Within DFT-PBEsol, CsK4H5 (C2/m) (-1.5% (001) biaxial strain, out-of-plane dimension fixed) is found to have a static dielectric constant of 8.9.
Within DFT (r2SCAN), cadmium indium telluride (CdIn2Te4) (I-42m) (remark: doubtful) is found to have a static dielectric constant of 11.6.
SrAlGaGe2O8 (P3) was studied in DFT (r2SCAN), where its static dielectric constant equals 8.6.
Within DFT (r2SCAN), YSAt (P21/m) (using the BiSAt cell parameters) is found to have a static dielectric constant of 7.8.
KAgMgS2 (P2/c) was studied in DFT-PBEsol, where its static dielectric constant equals 11.1.
Within DFT (r2SCAN), Na4AuIBrCl (P2/m) (+0.8% uniaxial strain along [001]) is found to have a static dielectric constant of 7.2.
Within r2SCAN+D3(BJ)-ATM, Na2Be2AsP (Imma) is found to have a static dielectric constant of 12.0.
Within DFT-PBEsol, Zn2Ga3AlO8 (R-3m) ((0001) plane strained biaxially by +3%) is found to have a static dielectric constant of 12.0.
Al5As2P3 (R3m) ((0001) plane strained biaxially by -0.75%) was studied in DFT-PBEsol, where its static dielectric constant equals 10.8.
Within DFT (r2SCAN), MgCdZn4Se2Te4 (C222) (strained +3.6% in shear between [100] and [010]) is found to have a static dielectric constant of 10.1.
Within DFT (r2SCAN), Rb2TeO2F4 (C2/m) is found to have a static dielectric constant of 6.3.
When SiC (15R, R3m) at ambient pressure is measured, the static permittivity is 9.7 (in the basal plane). Within DFT-PBEsol, 15R-silicon carbide (R3m) (at 5 GPa) is found to have a static dielectric constant of 10.5.
Experimentally, unstrained GeO2 (P42/mnm) has a static permittivity of 14.5 (single crystal, in the basal plane, infrared reflectance). germania (GeO2) (Ima2) (uniaxially strained by -2% along [100]) was studied in DFT (r2SCAN), where its static dielectric constant equals 4.1.
Experimentally, Ca2LaTaO6 (P21/c) has a static permittivity of 23 (ceramic, at microwave frequency). Within DFT-PBEsol, Ca2LaTaO6 (R-3) is found to have a static dielectric constant of 29.1.
Cs2MgTiTe4 (I-42m) was studied in DFT-PBEsol, where its static dielectric constant equals 9.2.
K2LiScI2Br4 (I4/m) ((110) plane strained biaxially by +1.5%) was studied in DFT (r2SCAN), where its static dielectric constant equals 15.4.